{"compound": "C15H17N3O4S", "space_group": "P21, No. 4", "method": "r2SCAN+rVV10 shifted to the HSE06 gap", "long-wavelength refractive index": 1.74, "high-frequency relative permittivity": 3.01, "optical constant n at 589 nm": 1.77, "birefringence in the long-wavelength limit": 0.241, "Δn(589 nm)": 0.271, "ν_d": 27}
{"compound": "Cd4MnTe5", "space_group": "I-4, No. 82", "method": "HSE06", "calculated bandgap energy [eV]": 1.9, "observed": "Cd4MnTe5 (alloy, F-43m): band gap 1.72 eV (UV-visible-NIR absorption edge)"}
{"compound": "Ag3ITe", "space_group": "R3, No. 146", "method": "r2SCAN+rVV10", "I quadrupolar coupling magnitude [MHz]": 6.02, "highest-frequency I NQR line [MHz]": 1.81}
{"compound": "AgGe2SiSr2", "space_group": "Fmmm, No. 69", "method": "r2SCAN", "principal EFG component V_zz at the Ag site [×10²¹ V/m²]": 13.2, "(V_xx − V_yy)/V_zz at the Ag site": 0.23, "principal EFG component V_zz at the Ge site [×10²¹ V/m²]": 5.09, "(V_xx − V_yy)/V_zz at the Ge site": 0.28, "Ge quadrupolar coupling magnitude [MHz]": 24.1, "highest-frequency Ge NQR line [MHz]": 3.99}
{"compound": "FeGe3La", "space_group": "I4mm, No. 107", "method": "r2SCAN", "number of 5d electrons per lanthanum atom in filled states": 2.2, "DOS-weighted average of E − E_F over occupied La 5d states [eV]": -3.03, "number of 4f electrons per lanthanum atom in filled states": 0.2, "DOS-weighted average of E − E_F over occupied La 4f states [eV]": -1.60, "number of 3d electrons per iron atom in filled states": 6.9, "DOS-weighted average of E − E_F over occupied Fe 3d states [eV]": -2.07}
{"compound": "BClS", "space_group": "Pnma, No. 62", "method": "HSE06", "calculated smallest direct gap [eV]": 3.83, "calculated E_g (with SOC) [eV]": 3.83}
{"compound": "MgPtSi", "space_group": "Pnma, No. 62", "method": "r2SCAN", "ρ × λ (worst axis) [×10⁻¹⁶ Ω m²]": 19.4}
{"compound": "NaAg2CrCl6", "space_group": "P21/c", "method": "r2SCAN+U", "Cr–Cl nearest-neighbor distance [angstrom]": 2.35, "Ag–Cl nearest-neighbor distance [angstrom]": 2.65, "Na–Cl nearest-neighbor distance [angstrom]": 2.69}
{"compound": "Ga2Se4Yb", "space_group": "Cccm, No. 66", "method": "r2SCAN+rVV10", "mean atoms-in-molecules (AIM) charge on Yb [e]": 1.56, "mean atoms-in-molecules (AIM) charge on Ga [e]": 1.06, "mean atoms-in-molecules (AIM) charge on Se [e]": -0.92}
{"compound": "CuRhZn3", "space_group": "Cmcm, No. 63", "method": "r2SCAN", "Im ε_inter at ħω = 0.5 eV": 98, "Im ε_inter at ħω = 0.75 eV": 75, "Im ε_inter at ħω = 1 eV": 40, "Im ε_inter at ħω = 1.25 eV": 19, "Im ε_inter at ħω = 1.5 eV": 13, "Im ε_inter at ħω = 2 eV": 11}
{"compound": "LaIr2P", "space_group": "Cmcm", "method": "r2SCAN", "⟨V_Bader⟩(La) [Å³]": 19.2, "⟨V_Bader⟩(Ir) [Å³]": 20.3, "⟨V_Bader⟩(P) [Å³]": 13.8}
{"compound": "AuO6Pd3", "space_group": "Cmmm, No. 65", "method": "r2SCAN", "magnetic moment per atom [μB/atom]": 0.0}
{"compound": "HoK3Se6Y2", "space_group": "C2/m, No. 12", "method": "r2SCAN+rVV10", "volume per atom [Å³/atom]": 28}
{"compound": "CMn2", "space_group": "Pnnm, No. 58", "method": "r2SCAN", "ρ × λ (worst axis) [×10⁻¹⁶ Ω m²]": 12.0, "transport spin polarisation [%]": 14}
{"compound": "KNaCuF6", "space_group": "P312", "method": "r2SCAN", "⟨V_Bader⟩(K) [Å³]": 20.5, "⟨V_Bader⟩(Na) [Å³]": 8.2, "⟨V_Bader⟩(Cu) [Å³]": 6.3, "⟨V_Bader⟩(F) [Å³]": 16.6}
{"compound": "N3SrW", "space_group": "P1, No. 1", "method": "r2SCAN", "electron effective mass along a [mₑ]": 0.57, "conduction-band effective mass at 9° from [011] [mₑ]": 2.5, "conduction-band effective mass at 9° from [01−1] [mₑ]": 42}